First-principles data

Crystal	Space group	Case	Theory	Remark	Result	experiment
L12 MnZn3	Pm-3m	at the lattice parameters of VZn3	SevenNet-l3i5 (machine-learned potential)	-	longitudinal wave speed c_L in a polycrystal 4.187 km s⁻¹; transverse acoustic velocity v_T in polycrystalline form 1.811 km s⁻¹; Debye temperature from elastic constants 252.3 K	-
CGeSZn	Pmm2	-	rev-vdW-DF2	doubtful	hole eff. mass (directional harmonic avg.) 0.581 m0	-
D019 SnV3	-	at a pressure of 4 GPa	MS2	-	density of electronic states g(E) within roughly 0.2 eV on either side of the Fermi level 1.093 states/eV per atom	-
GeSi	R-3m	biaxially strained by -1% in the (11-20) plane	PBE	-	atomic volume 21.8 A^3/atom	-
AlB3N4	Imm2	at a pressure of 0.5 GPa	PBE+D3(BJ)	-	m_e* 0.62 m0	-
hexagonal GaN	-	biaxially strained by -0.75% in the (0001) plane	PET-OMat-S (machine-learned potential)	without LO-TO splitting	highest Γ-point phonon frequency 670 cm-1	unstrained GaN (P63mc): highest zone-centre phonon = 692 cm⁻¹ (300 K, inelastic x-ray scattering)
white tin (Sn)	-	-	PBEsol	without LO-TO splitting	highest Γ-point phonon frequency 134 cm-1	highest zone-centre phonon = 125.1 cm⁻¹ (beta-Sn, body-centred tetragonal, 300 K, Raman scattering)
α-OSn	P4/nmm	P4/nmm starting geometry	optB86b-vdW	doubtful	atomic volume 17.5 A^3/atom	volume = 17.46 Å³/atom (diffraction)
GaIn3Sb4	R3m	-	PET-OMat-S (machine-learned potential)	-	elastic stiffness c44 15.90 GPa; Poisson's ratio (Hill) 0.296; Vickers hardness (empirical model) 2.733 GPa; longitudinal wave speed c_L in a polycrystal 3.418 km s⁻¹; transverse acoustic velocity v_T in polycrystalline form 1.839 km s⁻¹; Debye temperature from elastic constants 186.9 K	-
AuIn5S8	F-43m	at the lattice parameters of AgIn5S8	PBEsol	-	calculated bandgap 0.00 eV	-
shandite (Ni3Pb2S2)	-	at the lattice parameters of Rh3Pb2S2	PBE	-	calculated bandgap 0.00 eV	-
1T-HfSe2	P-3m1	biaxially strained by +0.8% in the (0001) plane	PET-OMAD-S+D3(BJ) (machine-learned potential)	-	atomic volume 22.8 A^3/atom	-
CsCl-type CsBr	Pm-3m	-	HSE06@PBE	-	calculated lowest direct band-gap energy E_dir 5.362 eV	band gap = 7.3 eV (CsCl type, mostly low-temperature values)
MoSe4W	P-3m1	-	optB86b-vdW	-	calculated lowest direct band-gap energy E_dir 1.283 eV	MoSe4W (alloy, P63/mmc): smallest direct gap = 1.56 eV (optical absorption at room temperature)
Cl4Hf	P2/c	-	PBE	-	m_e* 2.59 m0	-
AlB5N6	P-62m	-	LDA	-	calculated bandgap 3.66 eV	-